K2CuTaSe4 (Fddd): calculated and measured properties

### Volume
| source | value | notes |
|---|---|---|
| HSE06 | 30.3 Å³/atom | calculated |
| r2SCAN+rVV10 | 28.46 Å³/atom | calculated |
| r²SCAN | 29.53 Å³/atom | calculated |
| r2SCANh | 29.61 Å³/atom | calculated |
| experiment | 28.92 Å³/atom | 293 K, diffraction |